the (100) orthorhombic Zn₃O₂S surface (space group Imm2, orthorhombic) (6.9 Å film) was studied in HSE06@PBE, where its computed smallest direct gap equals 3.256 eV.
Within PBE0@PBE, orthorhombic InGaP₂ (space group Pmn2₁, orthorhombic) is found to have a computed smallest direct gap of 2.514 eV. In experiments on Ga0.5In0.5P (alloy, F-43m), the band gap is 1.98 eV.
Within PBE+D3(BJ), a sheet of In2SeS (space group Cm) (1 layer) is found to have a computed smallest direct gap of 1.870 eV.
the (0001) α-quartz silica surface (space group P3₁21, trigonal) (7.3 Å film) was studied in HSE06@PBE, where its computed smallest direct gap equals 5.582 eV. As measured, bulk SiO2 (P42/mnm) has an optical gap of 8.75 eV (single crystal, 290 K, optical absorption threshold).